According to DFT (r2SCAN), cubic Li₇Pt (Fm3̄m, #225) (+3% biaxial (001) strain at constant perpendicular cell length) has an average nearest-neighbour interatomic distance of 2.840 Å, a shortest Li nearest-neighbour distance of 2.840 Å and a maximum first-shell Li–neighbour separation r_max of 2.882 Å.

According to DFT-LDA, monoclinic Pt₂TiSe₆ (C2/m, #12) has a density of electronic states g(E) within roughly 0.2 eV on either side of the Fermi level of 0.320 states/eV per atom.

According to DFT (PBEsol), rhombohedral Au₃Ag₃O₄ (R3̄m, #166) (+2.4% [0001] uniaxial strain) has an average volume per atom of 16.2 Å³ per atom.

At the hybrid DFT (HSE06) level, cubic Cu₂TlRbH₄ (F4̄3m, #216) (in the RbKCu₂H₄ lattice) (remark: doubtful) shows a directionally averaged hole effective mass (harmonic mean) of 0.606 m_0.

According to LAK, CuCd2ScTe4 (I-42m) (on the lattice of CuCd2GaTe4) has a calculated lowest direct band-gap energy E_dir of 1.798 eV.

At the DFT (PBEsol) level, tetragonal U₄Te₃O₄ (I4/mmm, #139) (+4.5% [001] uniaxial strain) shows a unit-cell parameter a of 3.883 Å, a c lattice constant of 28.15 Å, a theoretical density of 10.95 g/cm³, an average nearest-neighbour interatomic distance of 2.531 Å, a shortest U nearest-neighbour distance of 2.252 Å and a maximum first-shell U–neighbour separation r_max of 2.348 Å. As measured, unstrained U4Te3O4 (I4/mmm) has a = 4.01, c = 27.54 Å (single crystal, single-crystal X-ray diffraction).

At the LDA+SOC level, BaRh2Sn (P63/mmc) shows an average volume per atom of 23.8 Å³ per atom.

At the MACE-MPA-0 (machine-learned potential) level, trigonal Mo₂WTaC₄ (P3m1, #156) (+1% (0001) biaxial strain) shows an average volume per atom of 10.7 Å³ per atom.